We ran PBE on the Ga_{Pb} defect (next to 3 Se and 3 Te) in trigonal Pb3 Se2 Te1 (P-3m1) (under -1.5% of biaxial strain in the (0001) plane ({111} on the underlying cubic axes), 16.7% Ga) (remark: doubtful) and found that its net spin moment of the cell is 0.240 μB and its largest spin moment on one atom is 0.037 μB.
We ran r²SCAN+D3(BJ) on the Te_{Se} defect (next to 3 Hf) in trigonal Hf1 Se4 Sn1 (P-3m1) (1 in 16) and found that its calculated widest gap near the Fermi level is 0.472 eV and its calculated gap between filled and empty levels is 0.472 eV.
We ran SCAN on a wurtzite indium antimonide(11-20) slab (9.2 Å film) and found that its electron affinity is 3.8 eV. Experiment gives InSb (zincblende, F-43m) an electron affinity of 4.59 eV (298 K).
When Ga substituting for Al (next to 3 Al and 8 Cu) in η2-AlCu (C2/m) (20% Ga) is calculated with r2SCAN, the density of states within about 0.4 eV of the Fermi level is 0.201 states/eV per atom.
When an orthorhombic Ag2 Sr1(110) slab (Imma) (10.3 Å film) is calculated with AM05, the work function is 2.6 eV.
We ran r²SCAN+D3(BJ)-ATM on the neutral H_{i} defect in monoclinic ordered Mg2Hf0.5Ti0.5O4 (C2/m) (28-atom cell, from the pure elements) (remark: doubtful: it includes the strain energy of another functional's geometry) and found that its formation energy is 1.1 eV.
When LuYIr6C4 (P6/mmm) is calculated with SevenNet-l3i5 (machine-learned potential), the highest zone-centre vibration of the computed cell is 557.4 cm⁻¹.
When monoclinic S3 Se1 Sn1 V1 (P21/m) is calculated with PBE+D3(BJ), the volume is 20 Å³ per atom.
We ran HSE06 on the neutral As_{i} defect in chalcopyrite MgSnAs2 (I-42d) (32-atom cell) (remark: doubtful) and found that its net spin moment of the cell is 1 μB.
We ran PBE on monoclinic Al1 B4 Si1 Ta6 (C2/m) and found that its density of states within about 0.4 eV of the Fermi level is 0.366 states/eV per atom.
When the (110) surface of KTl2Bi (Fm-3m) (11.5 Å film) is calculated with PBE+D3 (remark: doubtful), the work function is 3.1 eV.
When 6H-zinc sulfide (P63mc) is calculated with Stillinger-Weber (force field), the volume is 20 Å³ per atom. As measured, ZnS (4-layer polytype, P63mc) has a volume of 19.81 Å³/atom (diffraction).
We ran PBEsol on Au substituting for Li in LiMg2Pt (R-3m) (under +2% of biaxial strain in the (111) plane, 1 in 8) (remark: doubtful: it includes the strain energy of another functional's geometry) and found that its substitution energy is -0.4 eV.
When a cubic Ge1 Pt1 Zr1(110) slab (F-43m) (10.8 Å film) is calculated with PBE, the ionization energy is 4.0 eV.
When a neutral Ga vacancy in Mg3GaAlO6 (R3m) (44-atom cell) is calculated with r²SCAN+D3(BJ), the net spin moment of the cell is 3 μB and the largest spin moment on one atom is 0.609 μB.
We ran PBE+D3(BJ) on an atomically thin sheet of rhombohedral ordered Ge0.5Si0.5CrTe3 (R3) (4 layers) and found that its electron affinity is 4.6 eV.
When a tetragonal ordered Cd0.2Zn0.8Se(100) slab (I-4m2) (4.1 Å film) is calculated with PBE, the mean distance to the nearest neighbour is 2.422 Å, the distance between the film's outermost nuclei is 2.599 Å and the shortest distance between two atoms is 2.396 Å.
We ran optB88-vdW on Hf substituting for Ti in Ti2Cu (I4/mmm) (1 in 18) (remark: doubtful: it includes the strain energy of another functional's geometry) and found that its substitution energy is 0.1 eV.
When the neutral Mn_{Ni} defect in L21 Ni2MnIn (32-atom cell, from the pure elements) is calculated with PBE, the formation energy is 1.1 eV.
When the neutral Sb_{In} defect (site 1 of 6) in monoclinic As2 In3 Sb1 (Pm) (24-atom cell) is calculated with PBE, the mean outward shift of the defect site's first shell of neighbours is 0.091 Å and the largest shift of a host atom is 0.161 Å.
When a tetragonal ordered SrHf0.5Ti0.5O3(100) slab (I4/m) (8.4 Å film) is calculated with LDA+U, the electron affinity is 2.9 eV.
When ScGa2AlN4 (P-42m) is calculated with PBE, the lattice constant a is 4.625 Å and the lattice constant c is 4.558 Å.
When a beta-NaFeO2-type zinc germanium nitride(100) slab (8.2 Å film) is calculated with PBE (remark: doubtful: it includes the strain energy of another functional's geometry), the surface energy is 1.8 J/m².
When tetragonal Ba2 Bi1 Ca1 N1 (P4/mmm) is calculated with PET-OMAD-S (machine-learned potential), the shear modulus (Hill average) is 30.40 GPa, the Young's modulus (Hill average) is 72.39 GPa, the highest zone-centre vibration of the computed cell is 189.9 cm⁻¹, the Poisson's ratio (Hill average) is 0.191, the longitudinal speed of sound in a polycrystal is 3.651 km/s and the transverse speed of sound in a polycrystal is 2.257 km/s.
When rhombohedral Ge1 S3 Zn1 (R3c) is calculated with PBE, the density is 4.143 g/cm³, the mean distance to the nearest neighbour is 2.372 Å, the lattice constant a is 6.217 Å, the lattice constant c is 16.83 Å and the mean distance from Ge to its 6 nearest neighbours is 2.485 Å.
We ran SevenNet-l3i5 (machine-learned potential) on orthorhombic Co1 Hf3 Ni1 Si3 (Cmc21) and found that its volume is 15 Å³ per atom.
We ran PBEsol on an orthorhombic Ba5 P4(100) slab (Pnma) (8.3 Å film) and found that its mean distance to the nearest neighbour is 2.917 Å, its distance between the film's outermost nuclei is 6.492 Å and its shortest distance between two atoms is 2.254 Å.
When a monoclinic ordered Ga0.5Al0.5As(010) slab (Cm) (8.0 Å film) is calculated with r2SCAN, the mean distance to the nearest neighbour is 2.421 Å, the distance between the film's outermost nuclei is 6.439 Å and the shortest distance between two atoms is 2.397 Å.
When L10 AgPd is calculated with r2SCAN, the density of states within about 0.4 eV of the Fermi level is 0.488 states/eV per atom.
We ran rVV10 on an atomically thin sheet of orthorhombic ordered W0.5Mo0.5O3 (Pmc21) (1 layer) and found that its calculated band gap is 1.2 eV.
When a γ-copper(I) bromide(110) slab (F-43m) (7.9 Å film) is calculated with PBEsol, the mean distance to the nearest neighbour is 2.387 Å, the distance between the film's outermost nuclei is 5.832 Å and the shortest distance between two atoms is 2.381 Å.
When a monoclinic molybdenum diphosphide(100) slab (C2/m) (3.7 Å film) is calculated with LDA (remark: doubtful: it includes the strain energy of another functional's geometry), the surface energy is 1.9 J/m².